Computed values

Ga2LuN5Sc2 [R-3m] was studied in GGA-PBEsol, where its static k value equals 47.2. K2NiF4-type O4Sr2Ti ([110]–[001] shear strain: +3.6%) was studied in GGA-PBEsol, where its static k value equals 63.5. Experimentally, unstrained O4Sr2Ti (Ruddlesden-Popper n=1, I4/mmm) has a static permittivity of 37.4 (ceramic, 300 K, dielectric measurement). antifluorite Li2Te [Fm-3m] (-0.5% biaxial strain in the (001) plane) was studied in r²SCAN, where its static k value equals 8.0. Within GGA-PBEsol, BeCu2Br4 [I-42m] is found to have a static k value of 6.1. zinc-blende SZn [F-43m] (+2% axial strain in the [001] direction) was studied in GGA-PBEsol, where its static k value equals 9.0. As measured, unstrained SZn (F-43m) has a static permittivity of 8 (polycrystal, hot-pressed, at 8.5-12 GHz). Within GGA-PBEsol, MgCd2ZnTe4 [Amm2] (remark: doubtful) is found to have a static k value of 10.8. ordered Sn0.5Ge0.5C [Cmmm] was studied in r²SCAN, where its static k value equals 11.5. AlCdGaSe3Te [P1] was studied in r²SCAN, where its static k value equals 9.5.